DFT results

intermetallic NdCuSn₃ in I4mm
functional: r2SCAN meta-GGA
remark: not the ground state
E_form: -0.33 eV atom⁻¹

delafossite CuScO₂ in R3̄m
functional: r2SCAN meta-GGA
E_form: -2.60 eV atom⁻¹

W6NiGa in Pm-3
functional: DFT-LDA
E_form: 0.06 eV atom⁻¹

NaIBr6 in P-1
functional: LAK
remark: doubtful: it includes the strain energy of another functional's geometry
E_form: -0.68 eV atom⁻¹

gallium aluminum antimonide Ga₅Al₂Sb₇ in I4̄m2
functional: r2SCAN-L
remark: doubtful: it includes the strain energy of another functional's geometry
E_form: -0.24 eV atom⁻¹

mercury telluride HgTe in P4₂/mnm
functional: r2SCAN meta-GGA
E_form: -0.15 eV atom⁻¹
expt.: HgTe (F-43m): formation enthalpy = -33.89 kJ/mol

C₈H₁₀O₄ in P2₁
functional: DFT-LDA
remark: doubtful: it includes the strain energy of another functional's geometry
E_form: -0.54 eV atom⁻¹

NiSiS in Pca2₁
functional: r2SCAN meta-GGA
E_form: -0.47 eV atom⁻¹

SrCaPtCuAl4 in P1
functional: DFT (PBEsol)
E_form: -0.56 eV atom⁻¹

intermetallic Co₃Ru₄Cu₅ in P3m1
functional: TM
remark: doubtful: it includes the strain energy of another functional's geometry
E_form: 0.17 eV atom⁻¹

intermetallic Mg₂Pb in Fm3̄m
functional: r2SCAN meta-GGA
E_form: -0.18 eV atom⁻¹
expt.: formation enthalpy = -52.72 kJ/mol

copper silicide Cu₆Si in P4/mmm
functional: r2SCAN meta-GGA
E_form: 0.04 eV atom⁻¹

Ag3AlGa2S6 in P31m, P31m order with 33% unlike pairs
functional: r2SCAN meta-GGA
E_form: -0.61 eV atom⁻¹

As₂Se₅ in C2/m
functional: RPA@r2SCAN
remark: doubtful: it includes the strain energy of another functional's geometry
E_form: -0.02 eV atom⁻¹

LaMoN3 in Ama2
functional: DFT-LDA
E_form: -1.20 eV atom⁻¹

TaW₂Se₄Te₂ in P3m1
functional: mBEEF
remark: doubtful: it includes the strain energy of another functional's geometry
E_form: -0.36 eV atom⁻¹

Pb3Zn2Te5 in R-3m
functional: PET-MAD-S 1.6 (machine-learned potential)
E_form: -0.39 eV atom⁻¹

BaNi2Si in P63/mmc
functional: DFT-LDA
remark: doubtful: it includes the strain energy of another functional's geometry
E_form: -0.49 eV atom⁻¹

strontium indium sulfide SrIn₂S₄ in I422
functional: r2SCAN meta-GGA
E_form: -1.23 eV atom⁻¹

cesium silver zirconium selenide Cs₂Ag₂ZrSe₄ in P1
functional: r2SCAN meta-GGA
E_form: -1.07 eV atom⁻¹

strontium zinc oxide Sr₂ZnO₃ in P3̄m1
functional: DFT-LDA
E_form: -2.64 eV atom⁻¹

Ge₂SnSSe₂ in C2, C2 ordered phase, 56% dissimilar pairs
functional: optB86b-vdW
remark: doubtful: it includes the strain energy of another functional's geometry
E_form: -0.34 eV atom⁻¹

Ga₂B₄As₃Sb₃ in P3m1
functional: r2SCAN+rVV10
E_form: 0.09 eV atom⁻¹

TeAs2 in P-3m1
functional: r2SCAN+D3(BJ)
E_form: 0.05 eV atom⁻¹

MgIn₂SeSTe₂ in Pc
functional: DFT (PBEsol)
E_form: -0.57 eV atom⁻¹

C₄H₄I₂HgN₂ in C2/c
functional: DFT-LDA
remark: doubtful: it relaxed to a cell whose proportions differ from the given one's by over 8%
E_form: -0.18 eV atom⁻¹

Tl4O5Te in I4/m
functional: revTPSS
remark: doubtful: it includes the strain energy of another functional's geometry
E_form: -0.84 eV atom⁻¹

Mn4ZnGaC2 in P-6m2
functional: BEEF-vdW
E_form: -0.14 eV atom⁻¹

cesium indium bromide CsInBr₃ in R3̄
functional: DFT (PBEsol)
E_form: -1.37 eV atom⁻¹

TiPd3 in I4/mmm
functional: PET-OMat-S (machine-learned potential)
E_form: -0.61 eV atom⁻¹
expt.: TiPd3 (P63/mmc): formation enthalpy = -260 kJ/mol (powder, direct synthesis calorimetry)

intermetallic Hf₃Al in Pm3̄n
functional: r2SCAN+SOC
E_form: -0.16 eV atom⁻¹

intermetallic SrZnSn₂ in Cmcm
functional: PET-MAD-S 1.6 (machine-learned potential)
E_form: -0.46 eV atom⁻¹